{"compound": "MgGa2Sn", "space_group": "P4/mmm", "method": "r²SCAN", "unscreened free-carrier plasma energy ħω_p [eV]": 9.77, "minimum Drude plasma frequency over polarization directions [eV]": 9.71, "energy of the lowest plasmon mode [eV]": 13.42, "LSPR quality factor −ε′/ε″ (λ = 633 nm)": 1.9, "opaque-surface solar absorptance α_sol [%]": 12, "luminous transmittance of a 10 nm thick film [%]": 13}
{"compound": "MnP-type platinum silicide", "experiment": "PtSi (Pnma): plasma energy 3.69 eV (film, IR ellipsometry)", "method": "r²SCAN", "unscreened free-carrier plasma energy ħω_p [eV]": 4.86, "minimum Drude plasma frequency over polarization directions [eV]": 4.57, "energy of the lowest plasmon mode [eV]": 20.63, "opaque-surface solar absorptance α_sol [%]": 52, "luminous transmittance of a 10 nm thick film [%]": 32, "hyperbolic bandwidth [eV]": 0.00}
{"compound": "Y4SbTe7", "space_group": "P-4m2", "method": "r2SCAN+rVV10", "unscreened free-carrier plasma energy ħω_p [eV]": 4.93, "minimum Drude plasma frequency over polarization directions [eV]": 0.16, "energy of the lowest plasmon mode [eV]": 16.08, "opaque-surface solar absorptance α_sol [%]": 52, "luminous transmittance of a 10 nm thick film [%]": 55, "hyperbolic bandwidth [eV]": 1.26}
{"compound": "MoMn2Co", "space_group": "Fm-3m", "method": "r²SCAN", "unscreened free-carrier plasma energy ħω_p [eV]": 3.91, "energy of the lowest plasmon mode [eV]": 9.84, "opaque-surface solar absorptance α_sol [%]": 42, "luminous transmittance of a 10 nm thick film [%]": 14, "absorptive part ε_2 of the interband dielectric function averaged from 800 to 2500 nm": 26}